| crystal | symmetry | system | theory | remark | result | lab value |
|---|---|---|---|---|---|---|
| 2H-SiC | - | - | rSCAN | - | calculated minimum vertical band gap 4.495 eV | SiC (cubic, F-43m): smallest direct gap 6.0 eV (300 K) |
| Pd₄S | P-42₁c | - | DFT-PBEsol | - | density of states within about 0.4 eV of the Fermi energy 0.573 states/eV per atom | - |
| TaWSSe₃ | P3m1 | neutral Se vacancy (site 2 of 3), 24 atoms per supercell | PBE+D3(BJ) | - | mean outward displacement of first-shell atoms from the defect site 0.160 Å; largest displacement of a host atom 0.377 Å | - |
| WMo₃SeTe₇ | P3m1 | neutral W antisite on the Te site (site 5 of 7), 36-atom cell, μi = μi(pure element) | PET-OMat-S (machine-learned potential) | doubtful: it includes the strain energy of another functional's geometry | defect formation enthalpy ΔHf 4.39 eV | - |
| SnCuO₂ | P4mm | - | PBE+D3(BJ) | - | a 3.864 Å; density 5.935 g cm⁻³; average nearest-neighbor distance ⟨dNN⟩ 2.037 Å; average spacing between adjacent layers 4.014 Å | - |
| Sc₆TiAlN₈ | Fm-3m | - | DFT-PBEsol | - | mean atomic volume 10.6 Å3/atom | - |
| rock-salt AgCl | Fm-3m | Br substituting for Cl, 1 in 16 | DFT-PBE | - | a 5.626 Å; doped-site bond distance d_avg, averaged over the 6 nearest neighbours 2.864 Å; volumetric strain based on volume per atom 0.839 % | - |
| GeSiC2 | R3m | neutral C vacancy (next to 3 Ge and 1 Si), 28-atom cell | DFT-PBE | - | total magnetization of the cell 2 μ_B; largest single-site spin moment (m_max) 0.171 μ_B | - |
| LiCu₃I₄ | P-43m | substitutional Te impurity at the I site, 1 out of 16 | DFT-PBEsol | - | a 6.020 Å; doped-site bond distance d_avg, averaged over the 4 nearest neighbours 2.515 Å; volumetric strain based on volume per atom -0.286 % | - |
| YSc₃HfZrO₁₀ | Cm | - | DFT (r2SCAN) | - | mean nearest-neighbour (NN) distance of yttrium for a coordination number of 6 2.237 Å; mean nearest-neighbour (NN) distance of scandium for a coordination number of 6 2.147 Å | - |
| β-MoGe₂ (101) surface | I4/mmm | d_slab = 15.5 Å | DFT-PBEsol | - | density of states within about 0.2 eV of the Fermi energy 0.481 states/eV per atom | - |
| Ge₄Si₃C₃ | Cm | substitutional Sb impurity at the Ge site (site 3 of 4), 1 out of 12 | r²SCAN+D3(BJ) | - | density of states within about 0.4 eV of the Fermi energy 0.155 states/eV per atom | - |
| CdZnO2 | P-4m2 | neutral Zn-on-Cd antisite, under -2.4% of biaxial strain in the (001) plane (on the ordered crystal's own axes), 32-atom cell, from the pure elements | DFT-PBEsol | - | defect formation enthalpy ΔHf -0.89 eV | - |
| C | R-3m | - | rev-vdW-DF2 | - | mean atomic volume 8.9 Å3/atom | C (Fd-3m): volume 5.67 Å³/atom (293 K, diffraction) |
| ilmenite ZnSnO₃ (0001) surface | - | d_slab = 9.5 Å | DFT-PBE | - | electron affinity χ 4.92 eV | - |
| LaSi₂TaO₈ (100) surface | I-4m2 | d_slab = 6.9 Å | DFT-PBE | doubtful: it includes the strain energy of another functional's geometry | E_surf 0.38 J m⁻² | - |
| hcp Mg (0001) surface | P6₃/mmc | d_slab = 20.6 Å | DFT-PBEsol | - | E_surf 0.64 J m⁻² | Mg (P63/mmc): mean surface energy 0.79 J/m² |
| MgZnTe₂ (11-20) surface | P3m1 | d_slab = 4.4 Å | WC | - | electron affinity χ 2.84 eV | - |
| 3R-MoSe₂ | - | ultrathin sheet, 3 ML | PBE+D3(BJ) | doubtful | electron affinity χ 4.07 eV | - |
| Ge₂SnSi₅ | R3m | - | DFT-PBEsol | - | formation energy from the elements 0.08 eV per atom | - |
| Sr₄In₂PN (010) surface | Amm2 | d_slab = 3.9 Å | DFT-PBE | - | average nearest-neighbor distance ⟨dNN⟩ 2.678 Å; z_max − z_min of the slab's atomic positions 2.750 Å; minimum nearest-neighbour distance 2.236 Å | - |
| PtAu | P-6m2 | (11-20) surface, 12.5 Å film | DFT (r2SCAN) | - | density of states within about 0.2 eV of the Fermi energy 0.549 states/eV per atom | - |
| Ti₃TaSi₈ | Amm2 | substitutional Sb impurity at the Si site (next to 4 Si, 1 Ta and 3 Ti), 6.25% Sb doping | DFT-PBE | - | density of states within about 0.4 eV of the Fermi energy 0.423 states/eV per atom | - |
| FeI₂ | P-3m1 | ultrathin sheet, 2 ML | LDA (VWN) | not the ground state | density of states within about 0.2 eV of the Fermi energy 1.270 states/eV per atom; spin polarisation near the Fermi level -97.58 %; largest single-site spin moment (m_max) 3.394 μ_B | - |